| formula | space group | measured | functional | atomic volume [A^3/atom] |
|---|---|---|---|---|
| Sn6B3O9BrCl2 | R3 | - | LAK | 19.5 |
| orthorhombic Hf2ZrCo4Si4 | Immm, no. 71 | - | PBEsol | 13.6 |
| Rh3Cu7 | C2/m | - | PET-OMat-S (machine-learned potential) | 12.6 |
| tetragonal VZn2Ga | P4/mmm, no. 123 | - | BEEF-vdW | 14.4 |
| monoclinic Ge2STe | P2_1/m, no. 11 | - | HSE06 | 24.8 |
| monoclinic Ta3NbCo2Si4 | C2, no. 5 | - | PET-OMat-S (machine-learned potential) | 14.1 |
| orthorhombic Ag3PS4 | Pmn2_1, no. 31 | volume = 21.32 Å³/atom (diffraction) | PET-OMat-S (machine-learned potential) | 21.9 |
| rhombohedral HgGa4P4Se | R3m, no. 160 | - | PET-OMat-S (machine-learned potential) | 22.4 |
| orthorhombic CaNiIn4 | Cmcm, no. 63 | volume = 22.13 Å³/atom (diffraction) | r2SCAN | 22.4 |
| orthorhombic ZrIrCo | Imma, no. 74 | - | PBEsol | 14.8 |
| monoclinic MoWSi3C5 | Cm, no. 8 | - | r2SCAN | 11.5 |
| MgCdZn2SeS3 | Cm | - | PBEsol | 22.2 |